First-principles data

| formula | space group | system | functional | remark | cell volume per atom [Å³/atom] | experiment |
|---|---|---|---|---|---|---|
| Cu1 Ge1 Zn2 | P6_3/mmc, hexagonal | - | SevenNet-l3i5 (machine-learned potential) | - | 15.4 | - |
| Pb3 Sb1 Y4 Zr4 | I4mm, tetragonal | - | HSE06 hybrid DFT | - | 26.5 | - |
| alpha-cristobalite GeO2 | P41212 | -1% biaxial strain in the (100) plane | rev-vdW-DF2 | - | 14.4 | unstrained GeO2 (P42/mnm): volume 9.23 Å³/atom (diffraction) |
| Ge3 Hg4 Si1 Te4 | P3m1, trigonal | -1.5% biaxial strain in the (0001) plane | r2SCAN meta-GGA | - | 28.1 | - |
| dibarium germanate (Ba2GeO4) | I4/mmm, tetragonal | - | r²SCAN+D3(BJ)-ATM | - | 14.7 | - |
| Mn5 Si1 | Cmmm, orthorhombic | - | DFT (PBEsol) | - | 10.6 | - |
| Ga1 In5 N6 | P2/m, monoclinic | - | HSE06 hybrid DFT | - | 12.0 | - |
| Cd3 Mg2 Se1 Te4 | I-4m2, tetragonal | at 4 GPa | DFT (PBEsol) | - | 29.7 | - |
| Al1 H1 P1 Rb1 | P6_3mc, hexagonal | -1.5% biaxial strain in the (0001) plane | r2SCAN meta-GGA | - | 21.3 | - |
| LaMgNi2Ga2 | P-3m1 | at 9 GPa | DFT (PBEsol) | - | 16.2 | - |
| bct elemental silicon | I4/mmm, tetragonal | -0.75% uniaxial strain along [001] | CHGNet 0.3.0 (machine-learned potential) | - | 21.5 | unstrained Si (Fd-3m): volume 20.02 Å³/atom (diffraction) |
| zirconium trisulphide (ZrS3) | P2_1/m, monoclinic | -2.4% biaxial strain in the (001) plane | GFN1-xTB (tight binding) | doubtful: it relaxed to a cell whose proportions differ from the given one's by over 8% | 18.5 | - |
| Ti2As | I4/mmm | - | HISS | - | 15.5 | - |
| C2 La2 Si1 Sn1 Y4 | I4/mmm, tetragonal | - | PET-MAD-S 1.6 (machine-learned potential) | - | 24.4 | - |
| Ag1 Cu3 Mg1 Y1 | R3m, rhombohedral | - | HSE12s | - | 17.3 | - |
| Ag1 Au1 | Pmmn, orthorhombic | - | PET-OMAD-S (machine-learned potential) | - | 16.8 | - |
| Mg2SiGeBi4 | I-4 | - | SG4 | - | 33.2 | - |
| Mg1 Sn5 | P-6m2, hexagonal | - | mBEEF | - | 25.4 | - |
| As1 B2 In2 N2 Sb1 | Cm, monoclinic | - | r2SCAN meta-GGA | - | 16.1 | - |
| Mo4 Nb2 Ta1 Ti1 | R-3m, rhombohedral | - | DFT (PBEsol) | - | 16.1 | - |
| Al2 Mo1 Ti2 | Amm2, orthorhombic | - | r2SCAN meta-GGA | - | 15.9 | - |
| Ge1 Te4 Zn2 | I-42m, tetragonal | -0.75% uniaxial strain along [100] | DFT (PBEsol) | - | 29.6 | - |
| lutetium sesquisulfide (Lu2S3) | R-3, rhombohedral | - | r²SCAN+D3(BJ)-ATM+SOC | - | 24.1 | - |
| Bi1 Ge1 Y1 | Cmcm, orthorhombic | - | PBEsol+U+D3(BJ) | - | 23.6 | - |
| Ge4 Se4 Sn1 Te1 | R3m, rhombohedral | -1.5% biaxial strain in the (0001) plane | DFT-LDA | doubtful: it relaxed to a cell whose proportions differ from the given one's by over 8% | 22.9 | - |
| Bi1 Cu1 Sn1 | F-43m, cubic | - | rSCAN | - | 24.4 | - |
| Mo5 Sc1 | C2/m, monoclinic | -1.5% biaxial strain in the (001) plane | r2SCAN meta-GGA | - | 15.9 | - |
| Na2Li2SSe | P4mm | - | HSE06 hybrid DFT | - | 18.6 | - |
| Ac1 Br1 Se1 | P4/nmm, tetragonal | - | DFT (PBEsol) | - | 32.9 | - |
| Ag2 Bi1 Br2 I4 Tl1 | P1, triclinic | - | DFT (PBEsol) | - | 36.7 | - |
| Pt5Pd | Cmmm | - | EAM (force field) | - | 15.0 | - |
| Cs2 S4 Sr1 Zn2 | C2/m, monoclinic | - | DFT (PBEsol) | - | 27.0 | - |